According to RPBE, Sc3Al2N5 (C2/m) (remark: doubtful: it includes the strain energy of another functional's geometry) has a formation energy of -1.34 eV per atom.

At the SevenNet-l3i5+D3(BJ) (machine-learned potential) level, beta-trigermanium tetranitride (P63/m) (under uniaxial strain of -1.5% in the [0001] direction) shows a volume of 12.4 Å³ per atom.

At the MACE-MPA-0+D3(BJ) (machine-learned potential) level, Mg2TiGeO6 (R3) (-1% uniaxial strain along [0001]) shows an energy relative to the unstrained cell of 0.777 meV/atom and a uniaxial stress, positive in tension of -2.474 GPa.

At the DFT (PBEsol) level, Ba3BPO3 (P63/mmc) shows a bulk modulus of 49 GPa.

According to MACE-MPA-0 (machine-learned potential), Mg3SeTe2 (P-3m1) has a lowest optical phonon at the zone centre (negative if imaginary) of 54.89 cm⁻¹.

According to DFT (r2SCAN), NbRh (P4/mmm) has a density of 10.40 g/cm³, a mean distance to the nearest neighbour of 2.787 Å, a lattice constant a of 2.848 Å, a lattice constant c of 3.853 Å and a mean distance from the Rh site to its 14 nearest neighbours of 2.957 Å. In experiments on it, a = 2.842, c = 3.809 Å (diffraction).

According to DFT (r2SCAN), TiNF (F-43m) has a formation energy of -2.13 eV per atom.

According to PBE+D3(BJ), AgAu2In (F-43m) has a volume of 18.1 Å³ per atom.

At the DFT-LDA level, NbMoAl6 (P-6m2) shows a formation energy of -0.19 eV per atom.

At the PET-OMAD-S (machine-learned potential) level, InWO2 (R-3m) shows a volume of 13.5 Å³ per atom.

At the RPBE level, NaAuHg (P-6m2) shows an elastic Debye temperature of 134.2 K.

According to AM05, RuPt (R-3m) has a volume of 14.1 Å³ per atom.